Calculated properties

| Formula | Space group | Case | Functional | Result | experimental value |
|---|---|---|---|---|---|
| WPI | P-6m2 | - | PBE+D3(BJ) | a-axis length 3.332 Å; lattice parameter c 12.19 Å; crystal density 9.684 g/cm³; avg. NN distance rNN 2.616 Å | - |
| Ti2Fe4SnC | P4/mmm | at 4 GPa | GGA-PBEsol | a-axis length 3.956 Å; lattice parameter c 5.753 Å; crystal density 8.298 g/cm³; avg. NN distance rNN 2.405 Å; smallest first-neighbour distance of tin 2.534 Å; longest Sn bond length in the first coordination shell 2.877 Å | - |
| CoZnTe2 | P-3m1 | +1.5% uniaxial strain along [11-20] | GGA-PBEsol | a-axis length 4.199 Å; lattice parameter c 5.111 Å; crystal density 7.992 g/cm³; avg. NN distance rNN 2.601 Å; smallest first-neighbour distance of tellurium 2.647 Å; longest Te bond length in the first coordination shell 2.843 Å | - |
| NaGa4 | I4/mmm | - | GGA-PBEsol | a-axis length 4.212 Å; crystal density 5.037 g/cm³; longest Ga bond length in the first coordination shell 2.623 Å | a = 4.226, c = 11.263 Å |
| Ho3Co3GaGe8 | Pm-3m | - | GGA-PBE | a-axis length 6.338 Å | - |
| Li2SnMoO6 | R-3 | -3% biaxial strain in the (0001) plane | DFT-LDA | a-axis length 4.889 Å; lattice parameter c 14.26 Å; crystal density 5.475 g/cm³; avg. NN distance rNN 1.893 Å; smallest first-neighbour distance of oxygen 1.875 Å; longest O bond length in the first coordination shell 2.035 Å | - |
| ε-InSe | P-6m2 | +1.5% biaxial strain in the (0001) plane | PBE+D3(BJ) | a-axis length 4.085 Å; lattice parameter c 16.36 Å; crystal density 5.444 g/cm³; avg. NN distance rNN 2.669 Å; smallest first-neighbour distance of selenium 2.669 Å; longest Se bond length in the first coordination shell 2.670 Å | unstrained InSe (P-6m2): a = 4.005, c = 16.64 Å (X-ray diffraction); unstrained InSe (phase not stated): density = 5560 kg/m³, or 5.56 g/cm³ |
| lead(II) selenide | - | ultrathin sheet | GGA-PBEsol | a-axis length 4.322 Å; avg. NN distance rNN 2.786 Å; out-of-plane distance between the outermost atoms 2.826 Å; smallest first-neighbour distance of lead 2.786 Å; longest Pb bond length in the first coordination shell 3.057 Å | - |
| Pd6Ge2Si | P-6 | -2.4% biaxial strain in the (0001) plane | r²SCAN | a-axis length 6.447 Å; lattice parameter c 3.677 Å; crystal density 10.19 g/cm³; avg. NN distance rNN 2.471 Å; smallest first-neighbour distance of silicon 2.409 Å; longest Si bond length in the first coordination shell 2.583 Å | - |
| ordered Sc0.75In0.25N | Cmmm | -1% uniaxial strain along [001] | GGA-PBE | a-axis length 6.419 Å; length of lattice vector b 9.193 Å; lattice parameter c 3.198 Å; crystal density 5.380 g/cm³; avg. NN distance rNN 2.248 Å; smallest first-neighbour distance of indium 2.303 Å | - |
| TaNbO2S2 | Cm | - | PBE+D3(BJ) | a-axis length 11.34 Å; length of lattice vector b 3.166 Å; lattice parameter c 5.298 Å; crystal density 6.458 g/cm³; avg. NN distance rNN 2.185 Å; angle between the a and c axes of the conventional cell 90.03 ° | - |
| SnMoS4 | P3m1 | at 4 GPa | rev-vdW-DF2 | a-axis length 3.423 Å; lattice parameter c 11.12 Å; crystal density 5.047 g/cm³; avg. NN distance rNN 2.482 Å | - |
| ordered TaSi0.5Ge0.5 | Pmm2 | +0.5% uniaxial strain along [010] | GGA-PBEsol | a-axis length 3.167 Å; length of lattice vector b 4.068 Å; lattice parameter c 4.992 Å; crystal density 11.95 g/cm³; avg. NN distance rNN 2.675 Å; smallest first-neighbour distance of tantalum 2.665 Å | - |
| Hf3Nb2C5 | R-3m | +1.6% biaxial strain in the (0001) plane | DFT-LDA | a-axis length 3.246 Å; lattice parameter c 38.73 Å; crystal density 11.01 g/cm³; avg. NN distance rNN 2.269 Å; smallest first-neighbour distance of niobium 2.241 Å; longest Nb bond length in the first coordination shell 2.261 Å | - |
| WMoS4 | P2/m | - | PBE+D3(BJ) | a-axis length 5.451 Å; length of lattice vector b 3.146 Å; lattice parameter c 6.231 Å; crystal density 6.631 g/cm³; avg. NN distance rNN 2.418 Å; angle between the a and c axes of the conventional cell 107.0 ° | - |
| YSc2In3N6 | Cm | - | GGA-PBEsol | a-axis length 16.97 Å; length of lattice vector b 3.282 Å; lattice parameter c 5.654 Å; crystal density 6.763 g/cm³; avg. NN distance rNN 2.283 Å; angle between the a and c axes of the conventional cell 108.7 ° | - |